Computed values

TiRu3Al2 (#164) | PBEsol | ρ(300 K): 15.1 micro-ohm cm
D022 TaAl3 (I4/mmm), -3.6% biaxial strain in the (110) plane, other dimensions held | PBEsol (remark: doubtful) | ρ(300 K): 19.2 micro-ohm cm [observed: unstrained TaAl3 (I4/mmm): resistivity = 141.9 μΩ cm]
rock-salt scandium monosulfide, at 2 GPa | r²SCAN | ρ(300 K): 33.1 micro-ohm cm [observed: ScS (Fm-3m) at ambient pressure: resistivity = 20 μΩ cm (300 K)]
A15 Mo3Al (Pm-3n), on the lattice of Mo3Ga | PBEsol | ρ(300 K): 19.0 micro-ohm cm [observed: unstrained Mo3Al (Pm-3n): resistivity = 45.9 μΩ cm (293 K)]
hcp zinc (#194), +1.2% uniaxial strain along [11-20] | PBEsol | ρ(300 K): 5.8 micro-ohm cm [observed: unstrained Zn (P63/mmc): resistivity = 5.916 μΩ cm (298 K, near room temperature)]
HfZr2CN2 (P-3m1) | PBEsol | ρ(300 K): 13.8 micro-ohm cm
WVC2 (#187) | r²SCAN | ρ(300 K): 67.7 micro-ohm cm
TiOs (#221), on the lattice of HfOs | PBEsol | ρ(300 K): 7.9 micro-ohm cm
rock-salt hafnium nitride (#225) | r²SCAN | ρ(300 K): 15.9 micro-ohm cm [observed: resistivity = 33 μΩ cm (rock-salt, bulk, approximate)]
AuIn2 (Fm-3m), -1% uniaxial strain along [110] | PBEsol | ρ(300 K): 7.6 micro-ohm cm [observed: unstrained AuIn2 (Fm-3m): resistivity = 8 μΩ cm (295 K, quoted from Jan et al.)]
NbZn2 (#227), on the lattice of ZrZn2 | r²SCAN | ρ(300 K): 36.4 micro-ohm cm
hexagonal close-packed rhenium, +1.5% biaxial strain in the (10-10) plane | PBEsol | ρ(300 K): 14.2 micro-ohm cm [observed: unstrained Re (hcp, P63/mmc): resistivity = 18.6 μΩ cm]
fluorite-type PtAl2 (Fm-3m) | r²SCAN | ρ(300 K): 6.9 micro-ohm cm
Nb2AlC MAX phase (#194) | PBEsol | ρ(300 K): 16.3 micro-ohm cm [observed: resistivity = 39 μΩ cm (295 K)]
damiaoite (PtIn2) | PBEsol | ρ(300 K): 5.6 micro-ohm cm
W2RuPt (Pmm2) | PBEsol | ρ(300 K): 21.0 micro-ohm cm
TiW3 (Cmmm) | PBEsol | ρ(300 K): 9.2 micro-ohm cm
CaF2-type cobalt disilicide, +2% uniaxial strain along [110] | r²SCAN | ρ(300 K): 9.4 micro-ohm cm [observed: unstrained CoSi2 (fluorite, Fm-3m): resistivity = 15 μΩ cm (298 K, approximate)]
titanium aluminide (#141) | r²SCAN | ρ(300 K): 26.1 micro-ohm cm [observed: TiAl (phase not stated): resistivity = 48.5 μΩ cm (fused sample)]
AlB2-type ZrB2 (P6/mmm) | PBEsol | ρ(300 K): 4.8 micro-ohm cm [observed: resistivity = 9.2 μΩ cm (AlB2 type, 293 K)]
Ta2Co (#140) | PBEsol | ρ(300 K): 39.5 micro-ohm cm
Pd (Fm-3m), +2.25% biaxial strain in the (001) plane, other dimensions held | r²SCAN | ρ(300 K): 12.0 micro-ohm cm [observed: unstrained Pd (fcc, Fm-3m): resistivity = 10.5 μΩ cm (273 K, conductivity)]
AlB2-type TiB2 (P6/mmm) | r²SCAN | ρ(300 K): 6.8 micro-ohm cm [observed: resistivity = 7 μΩ cm]
CuAl (P63/mmc) | r²SCAN | ρ(300 K): 9.0 micro-ohm cm [observed: CuAl (body-centered orthorhombic): resistivity = 11.4 μΩ cm]